La3Tl3Se2STe3 in Cm by DFT (PBEsol) => volume 32.9 Å³/atom
AgH3NBr in P21/m by TM => volume 13.1 Å³/atom [measured: volume = 13.75 Å³/atom (100 K, diffraction)]
In2O3 in P63/mmc by DFT (PBEsol) => volume 13.5 Å³/atom [measured: In2O3 (R-3c): volume = 12.61 Å³/atom (diffraction)]
MgGeAs2 in Pna21 by r2SCAN-L => volume 24.7 Å³/atom
CaYLiS3 in C2/m by DFT (PBEsol) => volume 20.5 Å³/atom
Ca2CuPtN in P4/mmm by optB88-vdW => volume 17.8 Å³/atom
In4Bi3Se in I-42m by DFT (r2SCAN) => volume 37.5 Å³/atom
orthorhombic LaScO3 in Pnma, -0.8% biaxial strain in the (001) plane by hybrid DFT (HSE06) => volume 13.1 Å³/atom [measured: unstrained LaScO3 (Pnma): volume = 13.31 Å³/atom (diffraction)]
CaFe2SiP in I4mm by DFT (PBEsol) => volume 14.2 Å³/atom
YTiP2 in R-3m by DFT (r2SCAN) => volume 18.8 Å³/atom
Ba2Zn4Bi3P in C222, -1.5% biaxial strain in the (001) plane by PET-MAD-S 1.6 (machine-learned potential) (remark: doubtful: it relaxed to a cell whose proportions differ from the given one's by over 8%) => volume 25.9 Å³/atom
Ca2Cu2AsSb in P-6m2, ε_biax = +2.4% in the (10-10) plane by r2SCAN+SOC => volume 22.4 Å³/atom
KLi2Sb in R3m by PET-OMat-S (machine-learned potential) => volume 30.8 Å³/atom
K2TaRuO6 in Fm-3m by SevenNet-0 (machine-learned potential) (remark: not the ground state) => volume 12.7 Å³/atom
Nb2SO3 in Pm by r2SCAN+D3(BJ) => volume 14.9 Å³/atom
Mg2Zn5Te7 in R3m by SOGGA => volume 29.1 Å³/atom